Zn3GaO4 (No. 121), Al dopant on a Ga site, 1 in 4 by DFT (PBEsol) => electronic DOS in a window of about ±0.4 eV centered on the Fermi energy 0.105 states/eV per atom
LaRhSn2 (No. 63), (1 0 0) surface plane, 11.3 Å film by HSE06 hybrid DFT => vacuum work function 3.74 eV
CsAu2P (No. 63), (0 1 0) surface plane, 21.6 Å film by HSE06 hybrid DFT => avg. NN distance r_NN 2.690 angstrom, slab thickness between the outermost nuclei 18.83 angstrom, minimum distance between any two atoms 2.353 angstrom
Sr3Ca4 (I4/mmm), neutral Sr vacancy (next to 6 Ca and 8 Sr), 35-atom cell, Ca-rich by r2SCAN meta-GGA => E_form 1.04 eV
Au2Ag8Zn (No. 12) by HSE06 hybrid DFT => electronic DOS in a window of about ±0.4 eV centered on the Fermi energy 0.227 states/eV per atom
Sc5BiTe4 (No. 71), (0 1 0) surface plane, 5.8 Å film by DFT (PBEsol) => electronic DOS in a window of about ±0.2 eV centered on the Fermi energy 0.790 states/eV per atom
Ta2MoPd (No. 123), Fe dopant on a Mo site, 1 in 8 by r2SCAN meta-GGA => electronic DOS in a window of about ±0.4 eV centered on the Fermi energy 0.785 states/eV per atom, spin polarization near the Fermi level 1.03 %, total spin moment m_s of the cell 1.842 Bohr magnetons, maximum local spin moment 2.253 Bohr magnetons
Au6Cu5 (No. 71), Cd dopant on an Au site (next to 5 Au and 6 Cu), 1 in 18 by r2SCAN+SOC (remark: doubtful: it includes the strain energy of another functional's geometry) => substitutional energy -0.13 eV
vacancy-ordered double perovskite K2TiCl6 by HSE06 hybrid DFT => ΔE_f -1.94 eV atom⁻¹ [experimental value: formation enthalpy -1761 kJ/mol, or -2.028 eV/atom (powder, 298.15 K, National Bureau of Standards evaluation of thermochemical measurements)]
ZrTi3N2 (No. 38), (0 1 0) surface plane, 10.4 Å film by DFT-LDA (remark: doubtful: it includes the strain energy of another functional's geometry) => E_surf 2.48 J/m2
MnBiS2Br (No. 12), (1 0 0) surface plane, 18.7 Å film by r2SCAN+rVV10 (remark: not the ground state; doubtful: it includes the strain energy of another functional's geometry) => E_surf 0.54 J/m2
In2Al3P3As2 (Cm) by DFT (PBEsol) => bulk modulus B 73 GPa
Nb6RuIn (No. 200), Ir dopant on a Ru site, 1 in 4 by vdW-DF-cx (remark: doubtful: it includes the strain energy of another functional's geometry) => substitutional energy -0.88 eV
TiSi3C4 (No. 38), Hf dopant on a Ti site, 1 in 6 by DFT-LDA => calculated largest gap near E_F 1.342 eV, calculated E_gap (HOMO-LUMO) 1.342 eV
Ca6Cu6AsP3Sb2 (No. 174) by r2SCAN meta-GGA => V/N 19.1 Å³/atom
LuPd2Au2 (No. 12) by HISS => calculated band gap 0.00 eV
SnAt2, Al dopant on a Sn site in a sheet, 1 in 12 by r2SCAN+rVV10 => total spin moment m_s of the cell 1 Bohr magnetons, maximum local spin moment 0.434 Bohr magnetons
NaTi5Se8 (No. 12), neutral Na self-interstitial, 28-atom cell by r2SCAN meta-GGA => electronic DOS in a window of about ±0.4 eV centered on the Fermi energy 0.651 states/eV per atom
Mo5Ag2 (No. 139), In dopant on an Ag site, 1 in 10 by r2SCAN+SOC (remark: doubtful: the cells may differ in a second way, such as a distortion that only some of them made, so their differences needn't come from the stated change) => electronic DOS in a window of about ±0.4 eV centered on the Fermi energy 0.673 states/eV per atom
ScV3Ir12 (No. 229) by PET-OMat-S (machine-learned potential) => Voigt–Reuss–Hill shear modulus 180.4 GPa, E_Hill 448.0 GPa, highest Γ-point phonon frequency of the simulation cell 267.2 1/cm, formation energy referenced to the Pm-3m phases of VIr3 and ScIr3 -13.20 meV per atom, Poisson's ratio (Hill) 0.242, aggregate compressional wave velocity V_P 5.419 km/s
PtPd3P (C2/m), (110) surface, 10.6 Å film by r2SCAN meta-GGA => vacuum work function 4.69 eV
double perovskite Ca2NiWO6, (0 1 0) surface plane, 8.3 Å film by HSEsol => CBM depth below vacuum 3.31 eV
KBa2BiO (No. 123), neutral Bi vacancy defect, 40-atom cell by AM05 => calculated largest gap near E_F 0.208 eV, calculated E_gap (HOMO-LUMO) 0.000 eV
Pd3Au4Bi (No. 139), Ag dopant on a Pd site (next to 8 Au and 4 Pd), 1 in 15 by HSE06 hybrid DFT => substitutional energy 0.11 eV
Pd2Ni (No. 71) by r2SCAN+rVV10 => calculated band gap 0.00 eV
TiAg2 (No. 191) by PET-OMAD-S (machine-learned potential) => ΔE_f 0.03 eV atom⁻¹
SrRhGe3 (No. 107), neutral Sr vacancy defect, 25-atom cell by DFT-LDA => electronic DOS in a window of about ±0.4 eV centered on the Fermi energy 0.471 states/eV per atom
Pd4Te (No. 114), (0 0 1) surface plane, 8.6 Å film by HSE06 hybrid DFT => electronic DOS in a window of about ±0.2 eV centered on the Fermi energy 0.486 states/eV per atom
Ag2Ga2SSe3 (No. 5) by DFT (PBEsol) => average electron effective mass 0.07 mₑ
ScNi5 (No. 65) by DFT (PBEsol) => electronic DOS in a window of about ±0.4 eV centered on the Fermi energy 1.174 states/eV per atom, spin polarization near the Fermi level -19.86 %, maximum local spin moment 0.298 Bohr magnetons
Ag2GeSSe2 (No. 36), (1 0 0) surface plane, 6.1 Å film by HSE06 hybrid DFT => ionization energy 6.10 eV
CsCd2BO3Cl2 (No. 155) by DFT-LDA => calculated band gap 2.49 eV